Computed values

With MACE-MPA-0+D3(BJ) (machine-learned potential), we obtain for hexagonal ordered AgGa$_{0.5}$Al$_{0.5}$O$_{2}$ (P-6m2) a formation enthalpy of -1.77 eV atom⁻¹. Calculations on rhombohedral TlGaSSe (R3m) with PBE+D3(BJ) yield a formation enthalpy of -0.34 eV atom⁻¹. Calculations on TiPtTe4 (P2/m) with r²SCAN (remark: doubtful: it includes the strain energy of another functional's geometry) yield a formation enthalpy of -0.51 eV atom⁻¹. With PBEsol, we obtain for a sheet of MoTeSe a formation enthalpy of -0.49 eV atom⁻¹. Calculations on monoclinic ordered Hf$_{0.25}$Ti$_{0.75}$S$_{2}$ (Cm) with SevenNet-l3i5 (machine-learned potential) yield a formation enthalpy of -1.22 eV atom⁻¹. Calculations on trigonal ordered Sn$_{0.25}$Ge$_{0.5}$Si$_{0.25}$O$_{2}$ (P3m1) with PBEsol yield a formation enthalpy of -1.76 eV atom⁻¹. Calculations on Lu4Cr3Ga16 (P4/mmm) with PBE yield a formation enthalpy of -0.31 eV atom⁻¹. With rVV10, we obtain for GeZnO2 (Pmma) a formation enthalpy of -1.14 eV atom⁻¹. With r²SCAN, we obtain for LiAuTe (Fddd) a formation enthalpy of -0.58 eV atom⁻¹. With LAK, we obtain for hexagonal Sc2CuSiN4 (P-6m2) (remark: doubtful: it includes the strain energy of another functional's geometry) a formation enthalpy of -0.76 eV atom⁻¹. With SCAN, we obtain for monoclinic ordered W$_{0.75}$Mo$_{0.25}$Se$_{0.5}$Te$_{1.5}$ (Pm) (remark: doubtful: it includes the strain energy of another functional's geometry) a formation enthalpy of -0.18 eV atom⁻¹. Calculations on monoclinic InGa$_{5}$P$_{3}$As$_{3}$ (Pm) with MACE-MPA-0 (machine-learned potential) yield a formation enthalpy of -0.36 eV atom⁻¹. With optB86b-vdW, we obtain for hexagonal ScNbSe$_{4}$ (P-6m2) (remark: doubtful: it includes the strain energy of another functional's geometry) a formation enthalpy of -0.94 eV atom⁻¹. Calculations on rhombohedral ordered In$_{0.4}$Ga$_{0.2}$Al$_{0.4}$P (R3m) with PET-MAD-S 1.6 (machine-learned potential) yield a formation enthalpy of -0.52 eV atom⁻¹. Calculations on tetragonal FeCoNi$_{2}$Si$_{8}$ (P4mm) with PBE yield a formation enthalpy of -0.40 eV atom⁻¹. With PBEsol, we obtain for tetragonal thallium tetrafluoroaluminate (I4/mcm) a formation enthalpy of -3.04 eV atom⁻¹. Calculations on orthorhombic disodium triselenide (Cmc2$_{1}$) with r²SCAN (remark: doubtful: it includes the strain energy of another functional's geometry) yield a formation enthalpy of -0.77 eV atom⁻¹. With MACE-MPA-0 (machine-learned potential), we obtain for monoclinic ordered GaAs$_{0.25}$Sb$_{0.75}$ (Cm) a formation enthalpy of -0.19 eV atom⁻¹. Calculations on InAlPAs (R3m) with r²SCAN yield a formation enthalpy of -0.50 eV atom⁻¹. Experimentally, HfO2 (phase not stated) has a formation enthalpy of -1113.5 kJ/mol (298 K). Calculations on ferroelectric orthorhombic hafnium(IV) oxide with SCAN yield a formation enthalpy of -3.90 eV atom⁻¹. With rSCAN, we obtain for a sheet of GeSb$_{2}$SeTe$_{3}$ a formation enthalpy of -0.13 eV atom⁻¹. As measured, Cu3Au (Pm-3m) has a formation enthalpy of -29 kJ/mol (320 K). With PBEsol, we obtain for L12 Cu$_{3}$Au a formation enthalpy of -0.05 eV atom⁻¹. Calculations on monoclinic Ti$_{2}$W$_{3}$ (C2/m) with PET-OMat-S (machine-learned potential) yield a formation enthalpy of -0.05 eV atom⁻¹. Calculations on monoclinic ordered SnS$_{0.125}$Se$_{0.375}$Te$_{0.5}$ (C2/m) with PBEsol yield a formation enthalpy of -0.36 eV atom⁻¹. With r²SCAN, we obtain for cubic MnCo$_{3}$ (Pm-3m) a formation enthalpy of 0.00 eV atom⁻¹. Calculations on trigonal GaB$_{3}$N$_{2}$P$_{2}$ (P3m1) with PET-OMAD-S (machine-learned potential) yield a formation enthalpy of -0.36 eV atom⁻¹. Calculations on Sc8P3I3 (C2/m) with r²SCAN yield a formation enthalpy of -0.96 eV atom⁻¹. Calculations on monoclinic CsInTe$_{3}$ (P2$_{1}$/c) with PBEsol yield a formation enthalpy of -0.53 eV atom⁻¹. With PBEsol, we obtain for tetragonal IrAgNiAl$_{9}$ (P4mm) a formation enthalpy of -0.21 eV atom⁻¹. With LAK, we obtain for cubic Li$_{2}$CdPb (F-43m) a formation enthalpy of -0.23 eV atom⁻¹. Calculations on trigonal TaZr$_{2}$C$_{2}$N (P3m1) with PBE (remark: doubtful: it includes the strain energy of another functional's geometry) yield a formation enthalpy of -1.15 eV atom⁻¹. With r²SCAN, we obtain for orthorhombic HfCoPtSi$_{2}$ (Cmme) a formation enthalpy of -0.76 eV atom⁻¹.